Simulation summary

Formula & Symmetry & Case & Functional & Remark & Result & lab value \\
\hline
W5MoN6 & P3m1 & -2% biaxial strain in the (0001) plane & PBEsol & - & volume 11.2 Å3/atom & - \\
L12 Pd$_3$Sn & - & -2% biaxial strain in the (001) plane & PET-OMat-S (machine-learned potential) & - & energy relative to the unstrained structure 8.162 meV/atom; mean in-plane normal stress in the tension-positive convention -4.212 GPa & - \\
BaMnOsO$_6$ & P312, No. 149 & -4.5% biaxial strain in the (0001) plane, other dimensions held & r2SCAN-L & - & net magnetization 0.56 μ_B/atom & - \\
W$_2$MoCo & R$\bar{3}$m, No. 166 & - & HSE06 & - & net magnetization 0.46 μ_B/atom & - \\
Mg2Hg3ZnS6 & P3m1 & at 0.5 GPa & PBEsol & - & volume 23.2 Å3/atom & - \\
U$_2$TlSe$_6$ & Immm, No. 71 & +3.6% biaxial strain in the (001) plane & CHGNet 0.3.0 (machine-learned potential) & doubtful: it relaxed to a cell whose proportions differ from the given one's by over 8% & energy relative to the unstrained structure 5.607 meV/atom; mean in-plane normal stress in the tension-positive convention 0.998 GPa & - \\
YTi2N3 & I4/mmm & +1% biaxial strain in the (001) plane & PBEsol & - & volume 11.2 Å3/atom & - \\
NbMoB & Cmcm, No. 63 & - & PBEsol & - & volume 12.6 Å3/atom & - \\
C$_{10}$H$_4$Cl$_2$N$_2$S & P$\bar{1}$, No. 2 & at 1.5 GPa & HSE06+D3 & - & volume 11.8 Å3/atom & C10H4Cl2N2S (P-1) at ambient pressure: volume = 13.25 Å³/atom (299 K, diffraction) \\
Pb$_3$SeTe$_2$ & Cmmm, No. 65 & at 2 GPa & r²SCAN & - & density of states within about 0.2 eV of the Fermi energy 0.451 states/eV per atom & - \\
Hg$_2$TlAlCl$_4$ & Cm, No. 8 & - & PBEsol & without LO-TO splitting & highest-frequency Γ mode without LO–TO splitting 490 cm⁻¹ & - \\
AgIr$_2$Cu$_{21}$ & P2/m, No. 10 & - & HSE12 & - & volume 12.5 Å3/atom & - \\
wolframite-type scandium orthotantalate & - & -1.2% uniaxial strain along [010] & r²SCAN & doubtful & effective mass of electrons 2.34 m0 & - \\
Cd$_2$Ga$_2$O$_5$ & R3m, No. 160 & - & HSE06 & - & calculated VBM–CBM gap 1.42 eV & - \\
ZnIrF$_6$ & R$\bar{3}$, No. 148 & - & LDA & doubtful: the smearing may have much effect on the result & net magnetization 0.11 μ_B/atom & - \\
Pb$_3$ZnSSe$_3$ & Cm, No. 8 & on the lattice of Pb3CdSSe3 & HSE06 & - & calculated VBM–CBM gap 1.22 eV & - \\
LuKO$_2$ & R$\bar{3}$m, No. 166 & - & HSE06 & - & calculated minimum direct energy gap 2.290 eV & - \\
B2 RhIn & - & +0.5% biaxial strain in the (110) plane & r2SCAN+rVV10 & - & calculated VBM–CBM gap 0.00 eV & - \\
CaTl2Se2O8 & R-3m & - & PBEsol & doubtful: the cell is unstable against strain in DFT & elastic stiffness coefficient c$_{11}$ 51.25 GPa; elastic stiffness coefficient c$_{12}$ 46.12 GPa; elastic stiffness coefficient c$_{13}$ 20.80 GPa; elastic stiffness coefficient c$_{33}$ 45.48 GPa; elastic stiffness coefficient c$_{44}$ 7.87 GPa & - \\
Nb$_4$CoPtAl$_6$ & P$\bar{3}$m1, No. 164 & -2.4% biaxial strain in the (0001) plane, other dimensions held & r²SCAN & - & density of states within about 0.4 eV of the Fermi energy 0.527 states/eV per atom; energy relative to the unstrained structure 24.31 meV/atom; mean in-plane normal stress in the tension-positive convention -11.11 GPa & - \\
Cd3Hg2Zn3S8 & P3m1 & -1% uniaxial strain along [0001] & PET-MAD-S 1.6+D3(BJ) (machine-learned potential) & - & volume 22.9 Å3/atom & - \\
C$_6$H$_{18}$N$_8$O$_6$S$_2$ & P$\bar{1}$, No. 2 & -3.6% biaxial strain in the (001) plane & r2SCAN+D4 & - & calculated minimum direct energy gap 3.262 eV & - \\
tetragonal copper cadmium germanium selenide & - & - & vdW-DF2 & - & reflectance at 589 nm 27.11 %; n at 589 nm 2.628; 589 nm extinction coefficient 1.122; n at 193 nm 1.572; 193 nm extinction coefficient 1.865 & - \\
C2H6Hg & P21/c & - & HSE06+D3 & - & calculated VBM–CBM gap 5.34 eV & - \\